Calculated properties

According to r²SCAN, Mg3Y2P4 in P-43m (on the lattice of Mg3Y2As4) has an avg. NN distance r_NN of 2.714 Å and a mean distance between the phosphorus site and the 5 closest atoms of 2.748 Å.

According to PBEsol, In2AgCu in P-6m2 has a density of 8.926 g/cm3, an avg. NN distance r_NN of 2.782 Å, a length of lattice vector a of 3.146 Å, a length of lattice vector c of 8.706 Å and a mean distance between the indium site and the 12 closest atoms of 2.991 Å.

At the PBEsol level, TiNiSi2 in P4/mmm, no. 123 shows an incompressibility of 171 GPa.

At the PET-OMat-S (machine-learned potential) level, SnPt3SSe7 in P3m1, no. 156 (remark: doubtful: it includes the strain energy of another functional's geometry) shows an E_form of -0.37 eV per atom.

According to PBEsol+D3(BJ), Al2NP in P3m1, no. 156 (+2% biaxial strain in (0001), no Poisson relaxation) has an E_strain of 9.196 meV per atom and a mean biaxial stress (tension positive) of 4.758 GPa.

According to PBEsol, FeCo2 in P-6m2, no. 187 (under 8 GPa) (remark: doubtful: a reported test of magnetic order or of stability may not show what is said of it) has a magnetic moment of 0.56 μB per atom.

According to HSEsol, cubic SrTiO3 in Pm-3m has a calculated minimum vertical band gap of 3.582 eV. When it is measured, the smallest direct gap is 3.75 eV (cubic perovskite).

According to PBE+D3(BJ), VCl3 in R-3 has a magnetic moment of 0.50 μB per atom.

According to LDA, InSbS3 in C2/m, no. 12 has an average volume per atom of 23.6 Å^3/atom.

According to PBE+SOC, Au2Ge2S5 in P-3m1, no. 164 (remark: doubtful) has a DOS within ~0.2 eV of E_F of 0.534 states/eV per atom.

At the vdW-DF-C09 level, ZrAl in P4/mmm, no. 123 (uniaxially strained by +1.6% along [001]) shows an average volume per atom of 19.1 Å^3/atom.

According to PET-OMat-S (machine-learned potential), AgCuBr2 in P3m1 (+1% biaxial strain in the (0001) plane) has an E_strain of 0.637 meV per atom and a mean biaxial stress (tension positive) of 0.381 GPa.

At the PBEsol level, NiO in R-3m, no. 166 shows a VRH shear modulus G of 77.09 GPa, an aggregate Young's modulus Y (VRH) of 207.4 GPa, an elastic modulus C11 of 324.5 GPa, an elastic modulus C12 of 166.0 GPa, an elastic modulus C13 of 186.3 GPa and an elastic modulus C33 of 288.5 GPa. Experiment gives NiO (R-3m) a shear modulus of 90.77 GPa (298 K, Voigt-Reuss-Hill average of measured pseudocubic elastic constants) and a Young's modulus of 231.9 GPa (single crystal, 298 K, Voigt-Reuss-Hill average of measured pseudocubic elastic constants).

At the MEAM (force field) level, FeCoNi2 in Cm (+3% biaxial strain in the (001) plane) shows an E_strain of 16.57 meV per atom and a mean biaxial stress (tension positive) of 7.524 GPa.

According to HSE06@PBE, InGa3Se2S2 in P3m1, no. 156 (uniaxially strained by -1% along [11-20]) has a calculated minimum vertical band gap of 1.656 eV.

At the GW (G0W0@PBE) level, Al4Te2SeS in P3m1 (at 0.5 GPa) shows a calculated band gap of 1.55 eV.

According to PBE, rock-salt LaAs in Fm-3m, no. 225 (remark: doubtful) has a DOS within ~0.2 eV of E_F of 0.089 states/eV per atom.

At the PBEsol level, ScCd4 in I4/m, no. 87 shows a calculated band gap of 0.00 eV.

At the PBE level, BiSbSe3 in Immm, no. 71 shows a DOS within ~0.2 eV of E_F of 0.488 states/eV per atom.

According to PBE0@PBE, BaAlGaO3Br2 in P-62c, no. 190 has a calculated band gap of 4.63 eV.

According to PBEsol, Al2AsSb in P-4m2, no. 115 (+1% equibiaxial strain in (001)) has an average volume per atom of 26.2 Å^3/atom.

According to RPBE, a freestanding sheet of TaWTe4 (remark: doubtful: it includes the strain energy of another functional's geometry) has an E_form of -0.16 eV per atom.

At the PBE+D3 level, AuHg3O2 in Pmma, no. 51 shows a DOS within ~0.4 eV of E_F of 0.342 states/eV per atom.

At the PET-MAD-S 1.6 (machine-learned potential) level, Ta3Zr2C5 in I4/mmm, no. 139 shows a VRH shear modulus G of 153.6 GPa, an aggregate Young's modulus Y (VRH) of 378.5 GPa, an elastic modulus C11 of 434.1 GPa, an elastic modulus C12 of 199.9 GPa, an elastic modulus C13 of 72.13 GPa and an elastic modulus C33 of 563.2 GPa.